Compound, Symmetry, System, Theory, Result, measured
3R-CuScO2, -, "temperature: 300, grain: 20", HSE06, "lattice thermal cond. κ_latt ∥ c (T = 300 K, HSE06, Boltzmann eq.) 47.09 W/mK", -
ZnAlAsSe, R3m, -, r²SCAN, rigidity modulus 38 GPa; elastic modulus (E) 96 GPa, -
strontium manganese gallium arsenide SrMn2GaAs3, R3m, -, r²SCAN, rigidity modulus 29 GPa; elastic modulus (E) 75 GPa, -
Cd3InAsSe2S, Pmm2, -, r²SCAN, average volume per atom 27.9 A^3/atom, -
cubic Hf3N4, I-43d, -, r²SCAN, theoretical band gap 1.36 eV, band gap = 2.05 eV (soft X-ray absorption and emission spectroscopy)
lutetium tungsten boride LuWB4, Pbam, "temperature: 600, bands: hse06, carriers: holes, doping: 19", strained cells' stresses (r²SCAN), longitudinal (P-wave) modulus fed into AMSET 508 GPa, -
LaCdPO, P4/nmm, -, r²SCAN, bulk modulus 73 GPa, -
tungsten molybdenum sulfide WMoS4, R-3m, -, r²SCAN+rVV10, E_form -0.95 eV per atom, -
Hf2CN, R-3m, -, "r²SCAN, with independent particles", extinction coefficient κ of the film at a wavelength of 193 nm 1.76; real part of the film's complex refractive index at 193 nm 2.54, -
hexagonal NbSi2, -, "gap: HSE06, wavelength: 365, period: 100, width: 30, height: 200", "Meep, on r²SCAN", wire-grid polarizer transmittance at 365 nm 50 %, -
vanadium oxide V4O9, P-6c2, temperature: 300, "Boltzmann equation in PET-OMat, on a structure that the potential relaxed and DFT didn't", "mean lattice thermal conductivity κL at 300 K (BTE, machine learning potential) 1.42 W/mK; lattice contribution to the thermal conductivity at 300 K, maximum over all directions (Boltzmann transport, machine-learnt potential) 2.20 W/mK; lowest principal lattice thermal conductivity (LTC) at 300 K from a phonon BTE calculation with a machine learning potential (MLP) 1.04 W/mK; anisotropy factor κ_lat(max)/κ_lat(min) at T = 300 K from the BTE with MLIP force constants 2.11; κL,avg (300 K, isotopically pure, BTE, MLIP) 1.43 W/mK; mean relative phonon linewidth at 300 K (BTE, machine-learning potential) 5.52 %", -
Ca9Mg2Si2Te7, I4/mmm, -, HSE06, total magnetic moment per atom 0.00 μB/atom, -
Mg2BN2Cl, R-3m, -, HSE06, theoretical band gap 4.36 eV, -
scandium magnesium titanium boride ScMgTiB6, P6mm, -, r²SCAN, total magnetic moment per atom 0.00 μB/atom, -
intermetallic BaCaAu4(0001) slab, P6/mmm, -, r²SCAN, surface energy per unit area 0.78 J/m², -
rhombohedral MoS2, -, -, r²SCAN+D4, theoretical band gap 1.03 eV, -